We ran HSE12s on MnPtCoAl (space group F-43m) and found that its bulk modulus is 124 GPa.
We ran Stillinger-Weber (force field) on Cd₃Hg₃S₂Te₄ (space group P3m1) and found that its bulk modulus is 48 GPa.
When ordered MnSe₀.₅Te₀.₅ (space group P3m1) (in the Cd₂SeTe lattice) is calculated with HSE06, the bulk modulus is 32 GPa.
We ran r2SCAN on NiHgC6N6 (space group Fm-3m) and found that its bulk modulus is 48 GPa.
We ran vdW-DF-C09 on the Ta-Co compound Ta₇Co (space group Im3̄m) and found that its bulk modulus is 216 GPa.
When hafnium nickel silicide (HfNiSi₃) (space group Cmmm) is calculated with PBEsol, the bulk modulus is 162 GPa.
We ran r2SCAN on the Y-Ag-Pb compound YAg₂Pb₂ (space group I4/mmm) and found that its bulk modulus is 63 GPa.
When Ni4Cu3 (space group I4/mmm) is calculated with PBEsol, the bulk modulus is 201 GPa.
When the Rb-Cd-Zn-Sn compound Rb₄CdZnSn₂ (space group C2/m) is calculated with r2SCAN, the bulk modulus is 14 GPa.
When the Mo-Co-Ni compound Mo₃Co₃Ni₂ (space group Pmm2) is calculated with r2SCAN (remark: doubtful), the bulk modulus is 233 GPa.
We ran SevenNet-l3i5 (machine-learned potential) on Mn₂IrCo₂PdGa₂ (space group P4̄m2) and found that its bulk modulus is 183 GPa.
We ran PET-OMAD-S (machine-learned potential) on the Ta-Ir-Rh-Al compound Ta₄IrRhAl₆ (space group P3̄m1) and found that its bulk modulus is 175 GPa.
When ZrGeO4 (space group Cmmm) is calculated with r2SCAN, the bulk modulus is 228 GPa. In experiments on ZrGeO4 (I41/a), the bulk modulus is 238 GPa.
When Cs₂ZrClBr₅ (space group I4mm) is calculated with r2SCAN, the bulk modulus is 11 GPa.
We ran PBEsol on TiO2-II (space group Pbcn) and found that its bulk modulus is 222 GPa. Experimentally, it has a bulk modulus of 206 GPa (quasi-hydrostatic compression in a laser-heated diamond anvil cell).
We ran HSE06 on the Nb-Mo-Cu compound Nb₃Mo₂Cu (space group P4/mmm) and found that its bulk modulus is 198 GPa.